First-principles data

At the GFN1-xTB (tight binding) level, 15R-SiC [R3m] (-1.5% biaxial strain in the (0001) plane) shows a cell volume per atom of 11 A^3/atom. In the lab, unstrained SiC (P3m1) shows a volume of 10.34 Å³/atom (diffraction).